Calculations on ordered Ge₀.₂₅Si₀.₇₅ (#12) (at p = 3 GPa) with Tersoff (force field) (remark: without LO-TO splitting) yield a highest zone-center phonon frequency of 552 cm-1. When Ge0.25Si0.75 (diamond-type random alloy, Fd-3m) is measured, the highest zone-centre phonon is 502 cm⁻¹ (film, 300 K, Raman scattering). With MACE-MPA-0 (machine-learned potential), we obtain for calcite-type InBO₃ a formation energy of -2.21 eV/atom. Calculations on Bi1 Nb1 O6 Sn2 (#25) with GGA-PBEsol yield a mean electron effective mass of 0.66 m_e. Calculations on Ga7 N2 P5 (#160) with GFN1-xTB (tight binding) yield a shear modulus (Hill average) of 36.98 GPa, a Young's modulus (Hill average) of 94.68 GPa, an elastic constant C11 of 126.5 GPa, an elastic constant C12 of 51.60 GPa, an elastic constant C13 of 37.85 GPa and an elastic constant C33 of 139.0 GPa.